{"compound": "Ge2SeTe", "space_group": "#31", "method": "DFT-HSE06", "calculated E_gap [eV]": 0.84}
{"compound": "C26H18N4Ni", "space_group": "#36", "system": "at a pressure of 1.5 GPa", "method": "DFT-r2SCAN", "calculated E_gap [eV]": 1.41}
{"compound": "NbSbO5", "space_group": "#129", "method": "sX-LDA", "calculated E_gap [eV]": 3.65}
{"compound": "InB3N2P2", "space_group": "#25", "system": "+3% biaxial strain parallel to (010)", "method": "GW (G0W0 from HSE06)", "calculated E_gap [eV]": 0.60}
{"compound": "Ni2Co7", "space_group": "Immm", "system": "+1% biaxial strain in the (100) plane", "method": "DFT-PBEsol", "calculated E_gap [eV]": 0.00}
{"compound": "C18H12N4", "space_group": "P-1", "system": "at 1 GPa", "method": "DD-r²SCANH", "calculated E_gap [eV]": 2.79}
{"compound": "Sr2SnO4", "space_group": "P21/c", "system": "+1.6% uniaxial strain along [010], other dimensions held", "method": "PBE0", "calculated E_gap [eV]": 4.72, "measured": "unstrained Sr2SnO4 (Cmce): optical gap 4.6 eV (roughly, at an unstated temperature, by optical absorption)"}
{"compound": "YVNO", "space_group": "#123", "method": "PBEsol+DMFT", "calculated E_gap [eV]": 1.15}